DFT results

Q: What does optB88-vdW give for P2Se5 [Fdd2] (-2.4% biaxial strain in the (100) plane)?
A: The volume is 27.8 Å³ per atom.
Measurements on unstrained P2Se5 (P21/c) find a volume of 26.97 Å³/atom (295 K, diffraction).